Calculated properties

| compound | space group | system | method | remark | result | lab value |
|---|---|---|---|---|---|---|
| Ga2Al2GeO8 | C2/m | N_O (next to 2 Al), 1 out of 16 | HSE06@PBE | doubtful | theoretical maximum gap around the Fermi energy 3.236 eV | - |
| InAl2P2As | P3m1 | O_P (next to 1 Al and 3 In), 1 out of 8 | PBE0 | - | theoretical maximum gap around the Fermi energy 0.455 eV; theoretical energy of the lowest unoccupied state relative to the highest occupied state 0.000 eV | - |
| HfGeSi4N8 | I-4 | H_i^{×}, supercell of 28 atoms | DFT (PBE) | - | theoretical maximum gap around the Fermi energy 1.393 eV; theoretical energy of the lowest unoccupied state relative to the highest occupied state 0.000 eV | - |
| ordered Hf0.5Zr0.5O2 | I41/a | Y_Zr, 1 out of 4 | PBE0 | doubtful: the moment doesn't fit the electron count, so bands are partly filled on this k-mesh | theoretical maximum gap around the Fermi energy 5.572 eV; theoretical energy of the lowest unoccupied state relative to the highest occupied state 0.000 eV; net magnetic moment of the simulation cell (spin only) 0.750 μB; maximum spin magnetic moment on a single atom 0.107 μB | - |
| chalcopyrite MgSiN2 | - | - | PBEsol+D3(BJ) | - | theoretical maximum gap around the Fermi energy 3.356 eV; theoretical energy of the lowest unoccupied state relative to the highest occupied state 3.356 eV | MgSiN2 (wurtzite-type superstructure, orthorhombic, Pna21): band gap 5.6 eV (powder, X-ray absorption and emission spectroscopy) |
| ferroelectric LiTaO3 | R3c | Mg substituting for Li, 1 in 8 | rev-vdW-DF2 | - | theoretical maximum gap around the Fermi energy 3.646 eV; theoretical energy of the lowest unoccupied state relative to the highest occupied state 0.000 eV | undoped LiTaO3 (R3c): band gap 4.71 eV (UV absorption edge) |
| orthorhombic NaO4Cl | Cmcm | Va_O^{×} (site 2 of 2), supercell of 36 atoms | DFT (PBE) | - | theoretical maximum gap around the Fermi energy 5.372 eV; theoretical energy of the lowest unoccupied state relative to the highest occupied state 5.372 eV | - |
| GeP | C2/m | Si substituting for Ge (site 3 of 3), 1 in 18 | DFT-LDA | - | theoretical maximum gap around the Fermi energy 0.247 eV; theoretical energy of the lowest unoccupied state relative to the highest occupied state 0.247 eV | undoped GeP (C2/m): band gap 0.9 eV |
| stishovite (SiO2) | P42/mnm | C_i^{×}, supercell of 24 atoms | HSE06@PBE | - | theoretical maximum gap around the Fermi energy 3.993 eV; theoretical energy of the lowest unoccupied state relative to the highest occupied state 3.993 eV | undoped SiO2 (P42/mnm): optical gap 8.75 eV (single crystal, 290 K, optical absorption threshold) |
| R-Nb2O5 | C2/m | - | DFT (PBEsol) | - | theoretical maximum gap around the Fermi energy 2.161 eV; theoretical energy of the lowest unoccupied state relative to the highest occupied state 2.161 eV | Nb2O5 (phase not stated): band gap 3.4 eV (approximate) |
| defect chalcopyrite CdGa2Se4 | - | Va_Se^{×}, biaxially strained by +3% in the (001) plane, cell of 35 atoms | PBE0@PBE | - | theoretical maximum gap around the Fermi energy 2.967 eV; theoretical energy of the lowest unoccupied state relative to the highest occupied state 2.967 eV | undoped CdGa2Se4 (defect chalcopyrite, I-4): band gap 2.43 eV (298 K) |
| ordered Cd0.75Hg0.25S0.75Se0.25 | P3m1 | - | DFT (PBE) | - | theoretical maximum gap around the Fermi energy 0.357 eV; theoretical energy of the lowest unoccupied state relative to the highest occupied state 0.357 eV | - |
| Ge3SiO8 | P2/m | - | DFT (PBEsol) | - | theoretical maximum gap around the Fermi energy 2.385 eV; theoretical energy of the lowest unoccupied state relative to the highest occupied state 2.385 eV | - |
| ZnIn2S4 | I41/amd | - | DFT (PBE) | - | theoretical maximum gap around the Fermi energy 1.487 eV; theoretical energy of the lowest unoccupied state relative to the highest occupied state 1.487 eV | ZnIn2S4 (phase not stated): optical gap 2.58 eV (powder, direct Tauc plot, solvothermal in ethylene glycol at 120 C, diffuse reflectance) |
| Al6P5N | P31m | H_i^{×}, supercell of 36 atoms | PBE+D3(BJ) | doubtful: the moment doesn't fit the electron count, so bands are partly filled on this k-mesh | theoretical maximum gap around the Fermi energy 1.432 eV; theoretical energy of the lowest unoccupied state relative to the highest occupied state 0.000 eV | - |
| ordered CuAl0.5Ga0.5O2 | P-3m1 | Na_Cu, 1 out of 8 | DFT (PBE) | - | theoretical maximum gap around the Fermi energy 1.072 eV; theoretical energy of the lowest unoccupied state relative to the highest occupied state 1.072 eV | undoped CuAl0.5Ga0.5O2 (alloy, R-3m): band gap 2.84 eV (optical absorption) |
| wurtzite AlN | P63mc | O substituting for N, 2.78% O | DFT (PBEsol) | - | theoretical maximum gap around the Fermi energy 3.855 eV; theoretical energy of the lowest unoccupied state relative to the highest occupied state 0.000 eV | undoped AlN (hexagonal, P63mc): band gap 6.0 eV |
| willemite-II Si3N4 | - | H_i^{×}, supercell of 28 atoms | WC | - | theoretical maximum gap around the Fermi energy 3.897 eV; theoretical energy of the lowest unoccupied state relative to the highest occupied state 0.000 eV | undoped Si3N4 (amorphous): band gap 5.0 eV (stoichiometric) |
| Cd3S2Se | P3m1 | - | DFT (PBEsol) | - | theoretical maximum gap around the Fermi energy 0.535 eV; theoretical energy of the lowest unoccupied state relative to the highest occupied state 0.535 eV | - |
| LuYO2F2 | R3m | - | HSE06@PBE | - | theoretical maximum gap around the Fermi energy 7.201 eV; theoretical energy of the lowest unoccupied state relative to the highest occupied state 7.201 eV | - |
| FePI | Pmn21 | - | HSEsol | - | theoretical maximum gap around the Fermi energy 1.328 eV; theoretical energy of the lowest unoccupied state relative to the highest occupied state 1.328 eV | - |
| monoclinic BiVO4 | - | - | MS2 | - | theoretical maximum gap around the Fermi energy 2.303 eV; theoretical energy of the lowest unoccupied state relative to the highest occupied state 2.303 eV | - |
| LiCaP | P31m | Mg_Li, 1 out of 9 | AM05 | - | theoretical maximum gap around the Fermi energy 1.377 eV; theoretical energy of the lowest unoccupied state relative to the highest occupied state 0.000 eV | - |
| ordered W0.5Mo0.5S1.5Te0.5 | P3m1 | - | r2SCAN+D3(BJ) | - | theoretical maximum gap around the Fermi energy 0.563 eV; theoretical energy of the lowest unoccupied state relative to the highest occupied state 0.563 eV | - |